DFT results

Ru3NiSi8 [#221] by MACE-MPA-0 (machine-learned potential) => lowest zone-centre optic mode frequency (negative when imaginary) 55.33 1/cm
nickel germanide (NiGe) [#194] by DFT-PBE => volume 14.2 Å³ per atom; vs lab value: NiGe (Pnma): volume 13.40 Å³/atom (diffraction)
tungsten disulphide (WS2) [#194], +1.2% [11-20] uniaxial strain by B3PW91 => calculated band gap E_g 1.85 eV; vs lab value: unstrained WS2 (P63/mmc): band gap 1.3 eV (approximate)
CoRu3 [#44], +1.5% [010] uniaxial strain by DFT-PBEsol => volume 12.7 Å³ per atom
Pb5S2Se3 [#166], +1% [11-20] uniaxial strain by DFT-PBE => calculated band gap E_g 0.41 eV
LaTiAsO6 [P312] by DFT-PBE => ρ 5.083 g/cc, mean NN distance 1.946 Å, lattice parameter a 5.097 Å, unit-cell edge length c 5.194 Å, average nearest-neighbor distance at the 6-coordinate As site 1.868 Å
Na4SSe [#38] by DFT-PBE => volume 22.2 Å³ per atom
TaMoCN [P3m1] by DFT (r2SCAN) => electronic density of states near the Fermi level (within about 0.4 eV) 0.302 states/eV per atom
Ga4AlYN6 [#8] by DFT-PBE => electron effective mass m* 0.22 m_0
TiPtP2Cl2 [P2/m] by DFT-PBE (remark: doubtful) => electronic density of states near the Fermi level (within about 0.2 eV) 0.296 states/eV per atom
NiCu3 [Cmmm], at 1.5 GPa by WC => electronic density of states near the Fermi level (within about 0.2 eV) 0.510 states/eV per atom, Fermi velocity averaged over the Fermi surface 5.467 10⁵ m/s
NbKH3 [#221] by PET-OMAD-S (machine-learned potential) (remark: without LO-TO splitting) => highest-frequency Γ mode without LO–TO splitting 1358 1/cm
rutile-type tungsten dioxide by DFT (LDA) => electronic density of states near the Fermi level (within about 0.2 eV) 0.250 states/eV per atom, VRH shear modulus G 159.2 GPa, polycrystalline Young's modulus (Hill) 411.7 GPa, C11 474.5 GPa, C12 371.1 GPa, C13 184.7 GPa
HfMoSe5 [I4mm] by DFT-PBE => electronic density of states near the Fermi level (within about 0.2 eV) 0.645 states/eV per atom
InSbNi2O6 [#146] by PBE+U => volume 11.5 Å³ per atom
Al2Ca [#139] by DFT-PBEsol (remark: without LO-TO splitting) => highest-frequency Γ mode without LO–TO splitting 267 1/cm